* PdAg5 in Cmmm: r2SCAN volume 16.9 Å3/atom
* CaAg2Si2 in I4/mmm, -2.4% biaxial strain in the (100) plane: PBEsol volume 18.0 Å3/atom
* W2NbS6 in P-6m2: r2SCAN+D3(BJ) volume 19.0 Å3/atom
* Cd2SnZnO4 in Imm2: LDA (remark: doubtful: it relaxed to a cell whose proportions differ from the given one's by over 8%) volume 14.0 Å3/atom
* AgCuCl6 in R-3, at 4.5 GPa: PBEsol volume 19.0 Å3/atom
* R-12 in Fdd2, at 4 GPa: rev-vdW-DF2 volume 15.7 Å3/atom
* Zr4GaSi in I422: optPBE-vdW volume 20.1 Å3/atom
* ZrAuAg in I4mm: r2SCAN volume 18.8 Å3/atom
* CdHg3S4 in P-43m, -3% biaxial strain in the (110) plane: TM volume 25.0 Å3/atom
* InLiO2 in P63/mmc: SCAN volume 13.5 Å3/atom
* Zr5Ni2Rh in P-4m2: r2SCAN volume 18.1 Å3/atom
* silver tetrathiophosphate in I-42m, -1% isotropic strain within the (001) plane: PET-MAD-S 1.6 (machine-learned potential) volume 21.7 Å3/atom [experiment: unstrained Ag3PS4 (Pmn21): volume = 21.32 Å³/atom (diffraction)]
* Ca4Au3Sb in I4/mmm: HSE12s volume 25.5 Å3/atom
* TaPt6Pb in Amm2: EAM (force field) (remark: doubtful: it relaxed to a cell whose proportions differ from the given one's by over 8%) volume 17.8 Å3/atom
* Sr4Ag3Ga in Pmm2: PET-MAD-S 1.6 (machine-learned potential) volume 31.5 Å3/atom
* ordered Hf0.5Zr0.5Mo2O8 in C2: r2SCAN volume 12.9 Å3/atom
* InAg2Sb in P21/m: PET-OMat-S (machine-learned potential) volume 22.6 Å3/atom
* Lu6CN2 in C2/m: r2SCAN volume 19.1 Å3/atom
* In3Al3Se2Te4 in Cm, -0.5% isotropic strain within the (001) plane: rev-vdW-DF2 volume 31.7 Å3/atom
* AlB2-type zirconium boride, uniaxially strained by +1% along [0001]: MS-PBEl volume 10.3 Å3/atom [experiment: unstrained ZrB2 (P6/mmm): volume = 10.18 Å³/atom (diffraction)]
* CoPdSi4 in P4/mmm: LDA volume 13.8 Å3/atom
* ordered Ba1.5Sr0.5NiBiO6 in P-4m2: r2SCAN volume 13.4 Å3/atom
* AuNi8CuSn2 in P3m1: r2SCAN+rVV10 volume 12.5 Å3/atom
* LaFeN2 in P3121: r2SCAN volume 14.5 Å3/atom